Calculations on the (001) surface of Pd3Ag8 (C2/m) (9.8 Å film) with r²SCAN yield a calculated E$_{gap}$ of 0.00 eV. With SOGGA, we obtain for a (001)-oriented Co$_{8}$Ga surface (#139) (d$_{slab}$ = 7.0 Å) a calculated E$_{gap}$ of 0.00 eV. With HSE, we obtain for RbLiRhF$_{6}$ (#149) (remark: doubtful: the run may have ended in a false, metastable or unconverged electronic or spin state) a calculated E$_{gap}$ of 0.74 eV. With GGA-PBEsol, we obtain for Sn$_{2}$Ge$_{8}$S$_{2}$Te$_{7}$Se (#6) a calculated E$_{gap}$ of 0.19 eV. Calculations on a film, in (100) orientation, of CaCu$_{9}$Cd$_{2}$ (around 8 angstroms thick, outermost cadmium swapped out for mercury) with GGA-PBEsol yield a calculated E$_{gap}$ of 0.00 eV. With HSE, we obtain for a (101)-oriented Ti$_{5}$Fe$_{4}$Ga surface (#123) (d$_{slab}$ = 5.7 Å) a calculated E$_{gap}$ of 0.00 eV. Calculations on a (100)-oriented Nb$_{4}$CrN$_{5}$ surface (#87) (d$_{slab}$ = 6.9 Å) with GGA-PBEsol yield a calculated E$_{gap}$ of 0.00 eV. With HSE, we obtain for a (001)-oriented CuTeSe surface (#198) (d$_{slab}$ = 9.4 Å) a calculated E$_{gap}$ of 0.00 eV. In the lab, bulk CuTeSe (phase not stated) shows a band gap of 0 eV (a metal, no gap). With r²SCAN, we obtain for a film, in (10$\bar{1}$0) orientation, of ScInTe$_{2}$ (roughly 11 angstroms thick, using the ordered phase's crystallographic axes, outermost indium atoms replaced by silver) a calculated E$_{gap}$ of 0.00 eV. With HSE, we obtain for a (010)-oriented CaYO$_{2}$Cl surface (#12) (d$_{slab}$ = 7.9 Å) a calculated E$_{gap}$ of 4.87 eV. With HSE, we obtain for Ba$_{6}$Au$_{3}$AsP$_{2}$ (#71) a calculated E$_{gap}$ of 1.00 eV. With HSE, we obtain for PdGaO$_{2}$ (#166) a calculated E$_{gap}$ of 0.00 eV. With r²SCAN, we obtain for ZrPtCuAl (#216) a calculated E$_{gap}$ of 0.00 eV. Calculations on a film, in (001) orientation, of CrAl$_{2}$ (around 12 angstroms thick, outermost aluminum swapped out for gallium) with HSEsol yield a calculated E$_{gap}$ of 0.00 eV. With r²SCAN, we obtain for Y$_{3}$ScRh$_{4}$Te$_{4}$ (#215) a calculated E$_{gap}$ of 0.64 eV. With HSE, we obtain for a (100)-oriented KAg$_{3}$Te$_{2}$ surface (#12) (d$_{slab}$ = 15.7 Å) a calculated E$_{gap}$ of 0.89 eV. With GGA-PBEsol, we obtain for a (110)-oriented Ti$_{2}$RuNi$_{2}$Al$_{5}$ surface (#123) (d$_{slab}$ = 4.1 Å) a calculated E$_{gap}$ of 0.00 eV. Calculations on Sr$_{3}$Bi$_{2}$ (#164) with HSE yield a calculated E$_{gap}$ of 0.69 eV. With HSE, we obtain for a film, in (100) orientation, of CaIrP (thickness: approx. 8 Å, indexing: ordered cell) a calculated E$_{gap}$ of 0.00 eV. Calculations on the (100) surface of EuGa4 (I4/mmm) (8.6 Å film) with HSE yield a calculated E$_{gap}$ of 0.00 eV. Calculations on ScGe$_{2}$ (#70) with HSE yield a calculated E$_{gap}$ of 0.00 eV. Experimentally, ScGe2 (Cmcm) has a band gap of 0 eV (a metal, no gap). Calculations on the (100) surface of alpha-WB (I41/amd) (4.7 Å film) with HSE yield a calculated E$_{gap}$ of 0.00 eV. When bulk WB (I41/amd) is measured, the band gap is 0 eV (a metal, no gap). Calculations on Hf$_{4}$InC$_{2}$Sb (#187) with HSE yield a calculated E$_{gap}$ of 0.00 eV. With HISS, we obtain for a (11$\bar{2}$0)-oriented Ag$_{3}$Al surface (#187) (d$_{slab}$ = 8.7 Å) a calculated E$_{gap}$ of 0.00 eV.